Computed values

Compound; Space group; Case; Functional; Theoretical band gap [eV]; experiment
orthorhombic ordered CdS0.5Se0.5; Pmn2_1, #31; lattice fixed to that of Sn2SSe; hybrid DFT (HSE06); 0.82; -
gallium(II) telluride; -; 2D slab, +0.75% uniaxial strain along the shortest lattice vector; rSCAN; 1.78; -
tetragonal copper dialuminide; I4/mmm, #139; -; LDA (VWN)+SOC; 0.00; CuAl2 (CuAl2 type, I4/mcm): band gap = 0 eV (a metal, no gap)
monoclinic ordered Sn0.125Ge0.125Si0.75; Cm, #8; -0.8% isotropic strain within the (010) plane; PBE0@PBE; 1.45; -
cubic barium titanium oxide; Pm-3m, #221; -; DFT (LDA); 1.68; band gap = 3.41 eV (thermal gap from high-temperature equilibrium conductivity (above 600 C), conductivity minimum vs PO2)
monoclinic ordered W0.5Mo0.5O2; Cm, #8; at 3 GPa; rev-vdW-DF2; 0.74; -
trigonal SnSi5; P3m1, #156; (0001) in-plane biaxial strain of +2.4%, no out-of-plane cell relaxation; hybrid DFT (HSE06); 0.84; -
wurtzite aluminium antimonide; -; under +1.5% shear between [11-20] and [0001]; GW (G0W0@PBE); 1.43; unstrained AlSb (F-43m): band gap = 1.6 eV